crystal & symmetry & system & theory & remark & result & observed \\
\hline
Sc3Cu3Se4S2 & Cm & - & MACE-MPA-0 (machine-learned potential) & - & E_form -1.16 eV/atom & - \\
Ag4Cu3 & C2/m & (001) surface, 22.6 Å film & r2SCAN+D4 & - & E_vac − EF 4.19 eV & - \\
TaIrSi & Pnma & Mn_Ta center, 1 out of 8 & HSE12s & - & electronic density of states near the Fermi level (within about 0.4 eV) 0.268 states/eV per atom; spin polarization near EF 4.12 %; net spin magnetisation per cell 4.042 μB; highest spin moment of any atom 4.405 μB & - \\
HfCoSi & P4/nmm & Cu_Co center, 1 out of 8 & LDA & - & electronic density of states near the Fermi level (within about 0.4 eV) 0.690 states/eV per atom & - \\
MnSiGe & Fmm2 & - & PET-OMat-S (machine-learned potential) & - & energy of mixing ΔE_mix (reference states: MnSi2 and MnGe2, both in space group I4/mmm) 49.91 meV/atom & - \\
Sr2Sn3O8 & C2/m & - & SevenNet-l3i5 (machine-learned potential) & - & bulk modulus B 101 GPa & - \\
CsSrSbBr6 & P312 & (11-20) face, 11.4-Å-thick slab & HSE06 & doubtful: the cells may differ in a second way, such as a distortion that only some of them made, so their differences needn't come from the stated change & EA 3.52 eV & - \\
Cd2SnSiP4 & I-4 & (1 0 0) face, 11.5-Å-thick slab & HISS & - & EA 3.87 eV & - \\
IrRh2Pt12 & I4/m & - & PET-OMat-S (machine-learned potential) & - & E_form 0.00 eV/atom & - \\
MgIn7 & Fm-3m & Ca_Mg center, 1 out of 4 & HSE06 & doubtful & electronic density of states near the Fermi level (within about 0.4 eV) 0.479 states/eV per atom & - \\
Cd2Hg3STe4 & Cm & (010) surface, 9.0 Å film & PBEsol & - & IP 5.17 eV & - \\
Hf2ZrScAl6 & C2 & - & PET-OMat-S (machine-learned potential) & - & V/N 18.6 Å³/atom & - \\
hexagonal MgB2 & - & (10-11) face, 8.5-Å-thick slab & HSEsol & - & theoretical VBM–CBM gap 0.00 eV & bulk MgB2 (P6/mmm): band gap = 0 eV (a metal, no gap) \\
ZrPdAg & P4/nmm & W_Zr center, 1 out of 8 & PBEsol & - & electronic density of states near the Fermi level (within about 0.4 eV) 0.500 states/eV per atom & - \\
BeZn2S3 & Imm2 & (0 1 0) face, 21.9-Å-thick slab & r2SCAN & - & EA 2.84 eV & - \\
Y2Co3Rh & R-3m & - & r2SCAN & not the ground state & electronic density of states near the Fermi level (within about 0.4 eV) 0.660 states/eV per atom; spin polarization near EF -54.19 %; highest spin moment of any atom 1.693 μB & - \\
NbMo2 & I4/mmm & (0 0 1) face, 9.5-Å-thick slab & HSE06 & - & E_vac − EF 3.83 eV & - \\
CaMgAu4In2 & R-3m & (11-20) face, 7.1-Å-thick slab & HSE06 & doubtful: it includes the strain energy of another functional's geometry & E_surf 0.74 J m⁻² & - \\
Cd2GeAs4 & Pnma & In_Cd center, 1 out of 8 & HSE06 & doubtful & ΔE_sub 0.70 eV & - \\
δ′-NbN & P6_3/mmc & In_Nb center, 1 out of 18 & r2SCAN & - & ΔE_sub 4.85 eV & - \\
HfAu2In & Fm-3m & - & r2SCAN+SOC & - & electronic density of states near the Fermi level (within about 0.4 eV) 0.298 states/eV per atom & - \\
SrLaRu2Ge2 & P4mm & - & PBEsol+DMFT & - & maximum PM-phase persistent d-shell moment 0.060 μB; largest instantaneous d-shell moment m_inst 1.458 μB & - \\
Ti2WP2 & P4/mbm & - & BLYP & - & V/N 15.0 Å³/atom & - \\
CaPd6Cu6 & C2/m & neutral Pd_Cu center (site 2 of 2), 26-atom supercell, elemental reference states & HSE06 & doubtful: it includes the strain energy of another functional's geometry & formation energy E_f 0.20 eV & - \\
Ni8In & I4/mmm & (1 1 0) face, 10.7-Å-thick slab & BEEF-vdW & - & net magnetic moment μ 0.39 Bohr magnetons per atom & - \\
NiAsS & Pca2_1 & (1 0 0) face, 5.6-Å-thick slab & PBEsol & - & theoretical VBM–CBM gap 0.00 eV & - \\
Ru3Ni & P-6m2 & Cu_Ni center, 1 out of 9 & PBEsol & - & ΔE_sub 0.23 eV & - \\
LaCuO3 & Pbcm & (0 1 0) face, 6.3-Å-thick slab & r2SCAN & - & theoretical smallest direct gap 1.192 eV & - \\
HfPtSi & P2_1/m & (0 1 0) face, 7.8-Å-thick slab & HSE06 & doubtful: it includes the strain energy of another functional's geometry & E_surf 2.46 J m⁻² & - \\
Ba4MgZn3Ge4 & Imm2 & - & r2SCAN & - & electronic density of states near the Fermi level (within about 0.4 eV) 0.251 states/eV per atom; energy of mixing ΔE_mix (reference states: BaZnGe and BaMgGe, both in space group P63/mmc) 12.63 meV/atom & - \\
Ir4Pt2Al3Co3 & I4/mmm & - & PBEsol+SOC & - & electronic density of states near the Fermi level (within about 0.4 eV) 0.989 states/eV per atom; highest spin moment of any atom 1.582 μB; maximum magnitude of the site-projected orbital moment 0.097 μB & - \\
SrCa3O4 & Pm-3m & K_Sr center, 1 out of 4 & MGGAC & - & net spin magnetisation per cell 1.007 μB; highest spin moment of any atom 0.127 μB & - \\